{"compound": "Sc5As4Se", "space_group": "I4/m", "system": "(110) face, slab thickness = 12.1 Å", "method": "HSE06 hybrid DFT", "DOS within ~0.2 eV of EF [states/eV per atom]": 0.182}
{"compound": "Au2Ag3Zn6", "space_group": "C2/m", "system": "(100) surface, 18.7 Å film", "method": "DFT-LDA", "DOS within ~0.2 eV of EF [states/eV per atom]": 0.292}
{"compound": "tin sesquiselenide (Sn2Se3)", "space_group": "R-3c", "system": "(0001) face, slab thickness = 9.7 Å", "method": "GGA-PBEsol", "DOS within ~0.2 eV of EF [states/eV per atom]": 0.660}
{"compound": "ordered InP0.25As0.75", "space_group": "R-3m", "system": "(10-10) face, slab thickness = 3.4 Å", "method": "SG4", "remark": "doubtful", "DOS within ~0.2 eV of EF [states/eV per atom]": 0.425}
{"compound": "Co3Si", "space_group": "Cmcm", "system": "(010) face, slab thickness = 7.3 Å", "method": "DFT-LDA", "DOS within ~0.2 eV of EF [states/eV per atom]": 1.391, "electron spin polarization in an energy window around EF [%]": -48.31, "maximum atom-resolved spin moment [Bohr magnetons]": 1.629}
{"compound": "ScNiCu", "space_group": "Cmcm", "system": "(100) surface, 3.9 Å film", "method": "HSE06 hybrid DFT", "DOS within ~0.2 eV of EF [states/eV per atom]": 0.497}
{"compound": "PrAgSb2", "space_group": "P4/nmm", "experiment": "ordered moment 2.95 μB (for Pr, 1.4 K, neutron powder diffraction)", "method": "r2SCAN meta-GGA", "DOS within ~0.2 eV of EF [states/eV per atom]": 0.695, "electron spin polarization in an energy window around EF [%]": 57.21, "maximum atom-resolved spin moment [Bohr magnetons]": 1.948}
{"compound": "Ni3Cu", "space_group": "C2/m", "system": "(010) face, slab thickness = 3.7 Å", "method": "HSE06 hybrid DFT", "remark": "doubtful: the run may have ended in a false, metastable or unconverged electronic or spin state", "DOS within ~0.2 eV of EF [states/eV per atom]": 0.223, "electron spin polarization in an energy window around EF [%]": -11.03, "maximum atom-resolved spin moment [Bohr magnetons]": 1.045}
{"compound": "PdAu2Al6", "space_group": "Immm", "system": "(100) face, slab thickness = 6.3 Å", "method": "DFT-LDA", "remark": "doubtful", "DOS within ~0.2 eV of EF [states/eV per atom]": 0.349}
{"compound": "Mg2Ir3Sb", "space_group": "P-3m1", "system": "(10-10) face, slab thickness = 7.7 Å", "method": "GGA-PBEsol", "DOS within ~0.2 eV of EF [states/eV per atom]": 0.663}
{"compound": "MgPtPd4", "space_group": "Cmmm", "method": "r2SCAN+SOC", "DOS within ~0.2 eV of EF [states/eV per atom]": 0.955}
{"compound": "Th2Pd2In", "space_group": "P4/mbm", "method": "r2SCAN+D3(BJ)-ATM+SOC", "DOS within ~0.2 eV of EF [states/eV per atom]": 0.673}
{"compound": "Zr2NbSi2", "space_group": "P4/mbm", "method": "HSEsol", "DOS within ~0.2 eV of EF [states/eV per atom]": 0.323}
{"compound": "V4Au2CN", "space_group": "P-3m1", "system": "(10-10) face, slab thickness = 7.6 Å", "method": "r2SCAN meta-GGA", "DOS within ~0.2 eV of EF [states/eV per atom]": 0.743}
{"compound": "UPdGa", "space_group": "P-62m", "system": "(10-10) face, slab thickness = 5.9 Å", "method": "DFT-LDA", "DOS within ~0.2 eV of EF [states/eV per atom]": 2.839, "electron spin polarization in an energy window around EF [%]": 73.98, "maximum atom-resolved spin moment [Bohr magnetons]": 2.300}
{"compound": "MgScZr2", "space_group": "Pmm2", "system": "(110) surface, 7.7 Å film", "method": "DFT-LDA", "DOS within ~0.2 eV of EF [states/eV per atom]": 1.430}
{"compound": "ordered Sr0.25Ca0.75Cu", "space_group": "P3m1", "system": "(11-20) face, slab thickness = 8.3 Å", "method": "GGA-PBEsol", "remark": "doubtful", "DOS within ~0.2 eV of EF [states/eV per atom]": 0.653}
{"compound": "Ti5C4O", "space_group": "Immm", "system": "(001) face, slab thickness = 22.8 Å", "method": "r2SCAN+rVV10", "DOS within ~0.2 eV of EF [states/eV per atom]": 0.256}
{"compound": "BaSr4Ca8", "space_group": "C2/m", "system": "(100) face, slab thickness = 12.6 Å", "method": "DFT-LDA", "DOS within ~0.2 eV of EF [states/eV per atom]": 1.240}
{"compound": "Ti2V2Mn", "space_group": "I4/mmm", "method": "v2-sregTM", "DOS within ~0.2 eV of EF [states/eV per atom]": 1.125}
{"compound": "CuGe2As3", "space_group": "Imm2", "method": "DFT-LDA", "DOS within ~0.2 eV of EF [states/eV per atom]": 0.122}
{"compound": "Ti5NbRu6", "space_group": "Immm", "system": "(001) face, slab thickness = 6.5 Å", "method": "HSE06 hybrid DFT", "DOS within ~0.2 eV of EF [states/eV per atom]": 0.546}
{"compound": "Sr2Ag2Ga", "space_group": "C2/c", "system": "(100) surface, 20.0 Å film", "method": "r2SCAN meta-GGA", "DOS within ~0.2 eV of EF [states/eV per atom]": 0.558}
{"compound": "Fe2Pt2PdNi2", "space_group": "C2/m", "system": "(001) face, slab thickness = 11.7 Å", "method": "rMS-RPBEl", "DOS within ~0.2 eV of EF [states/eV per atom]": 0.770, "electron spin polarization in an energy window around EF [%]": -59.43, "maximum atom-resolved spin moment [Bohr magnetons]": 3.404}